Simulation summary

* ordered Mg0.5Cd0.5GeO2 (space group R3m, rhombohedral): vdW-DF-C09 hole effective mass (harmonic mean over directions) 1.139 m_0
* ordered Mo0.5W0.5S2 (space group P-6m2, hexagonal), (0001)-plane biaxial strain: +1.6%, cell clamped out of plane: rev-vdW-DF2 hole effective mass (harmonic mean over directions) 0.689 m_0, strain energy per atom 7.589 meV atom⁻¹, mean in-plane stress (negative in compression) 4.327 GPa
* HfZrO4 (space group R-3m): LDA+U hole effective mass (harmonic mean over directions) 0.710 m_0
* GeSi4Sn (space group P3m1, trigonal): LAK hole effective mass (harmonic mean over directions) 0.190 m_0
* tungstia (space group Cmcm, orthorhombic), (010)-plane biaxial strain: +2.4%, cell clamped out of plane: PBE (remark: doubtful) hole effective mass (harmonic mean over directions) 1.786 m_0
* Ge4SSe2Te (space group Pm), +1% uniaxial strain along [010]: GLLB-SC hole effective mass (harmonic mean over directions) 0.750 m_0
* ordered YTa0.5Nb0.5O4 (space group C2, monoclinic): PBEsol hole effective mass (harmonic mean over directions) 1.797 m_0
* bismuth oxyselenide (space group I4/mmm, tetragonal): PBEsol hole effective mass (harmonic mean over directions) 0.467 m_0 [experimental value: hole mass = 2.41 m_e (single crystal, longitudinal, ARPES)]
* ordered In0.75Al0.25N (space group Pc, monoclinic): r2SCAN hole effective mass (harmonic mean over directions) 0.368 m_0
* Li2NbBiO6 (space group R-3), +1.5% uniaxial strain along [0001]: PBE hole effective mass (harmonic mean over directions) 2.320 m_0
* ordered Ga0.25Al0.75N (space group Pm, monoclinic): LDA hole effective mass (harmonic mean over directions) 0.652 m_0
* Ba3MgNb2O9 (space group P-3m1), at 2.5 GPa: r2SCAN (remark: doubtful) hole effective mass (harmonic mean over directions) 1.279 m_0
* AgCsP2S6 (space group Imm2, orthorhombic): mBJ (remark: doubtful) hole effective mass (harmonic mean over directions) 2.290 m_0
* cubic sodium metatantalate (space group Pm-3m, cubic), +3% biaxial strain parallel to (001): PBEsol (remark: doubtful) hole effective mass (harmonic mean over directions) 1.665 m_0
* gamma-CuI (space group F-43m), -1.5% biaxial strain in the (111) plane: GFN1-xTB (tight binding) hole effective mass (harmonic mean over directions) 0.784 m_0, strain energy per atom 3.798 meV atom⁻¹, mean in-plane stress (negative in compression) -1.381 GPa [experimental value: unstrained CuI (γ, F-43m): hole mass = 1.4 m_e]
* Ag2ClF (space group P4/mmm, tetragonal): LAK hole effective mass (harmonic mean over directions) 0.732 m_0
* perovskite caesium cadmium fluoride: PW91 (remark: doubtful) hole effective mass (harmonic mean over directions) 0.950 m_0
* Mg2InAl3O8 (space group Cm), -0.8% biaxial strain in the (100) plane: PBEsol+D3(BJ) hole effective mass (harmonic mean over directions) 3.617 m_0
* Ti2SiGeN4O2 (space group P1), -1% biaxial strain in the (001) plane: r²SCAN+rVV10 hole effective mass (harmonic mean over directions) 1.694 m_0
* InN2Y (space group P3m1, trigonal): PBEsol (remark: doubtful) hole effective mass (harmonic mean over directions) 2.058 m_0
* zinc-blende Si0.5Ge0.5, +1% uniaxial strain parallel to [111]: optB86b-vdW hole effective mass (harmonic mean over directions) 0.141 m_0, strain energy per atom 1.039 meV atom⁻¹, uniaxial stress σ (positive in tension) 1.591 GPa
* RbPbI2Br (space group P4/mmm), at 4 GPa: PBE (remark: doubtful: the gap is so narrow that the bands may be inverted) hole effective mass (harmonic mean over directions) 0.023 m_0
* HgZnS2 (space group Cm), +3% uniaxial strain along [010]: SCAN hole effective mass (harmonic mean over directions) 0.287 m_0
* ordered MoSe1.5Te0.5 (space group P3m1, trigonal): LDA (VWN) hole effective mass (harmonic mean over directions) 1.183 m_0